DFT results

[r2SCAN] W3MoS8 (space group P-6m2), As substituting for S (site 1 of 4), 1 in 24: computed max. energy gap near EF = 0.397 eV, computed energy gap between occupied and unoccupied states = 0.000 eV; vs observed: Mo0.25W0.75S2 (alloy, P63/mmc): band gap = 2.27 eV (1 layer, 300 K, scanning tunnelling spectroscopy)
[HSE06] magnesium cadmium zinc sulfide MgCd₂ZnS₄ (space group P3m1, no. 156): computed max. energy gap near EF = 2.634 eV, computed energy gap between occupied and unoccupied states = 2.634 eV
[r2SCAN] AuBe (space group P213), (001) surface, 4.7 Å film: mean NN distance = 2.330 Å, separation of the film's two opposite outermost atomic planes = 2.744 Å, minimum atomic pair distance r_min = 2.330 Å
[PBEsol] Al₂PAs (space group P4̄m2, no. 115): computed band gap Eg = 1.11 eV
[PBE] Co2B (space group I4/mcm), (101) surface, 4.8 Å film: specific surface energy = 2.66 J m-2
[PBE] Zn2SiGeP4 (space group I-4): volume per atom = 20.2 Å^3/atom
[r2SCAN] B1 barium sulphide, (0 0 1) slab, slab thickness = 9.6 Å: specific surface energy = 0.37 J m-2
[PBEsol] hafnium titanium nitride HfTi₃N₂ (space group Pmn2₁, no. 31): density of states within about 0.4 eV of the Fermi energy = 0.507 states/eV per atom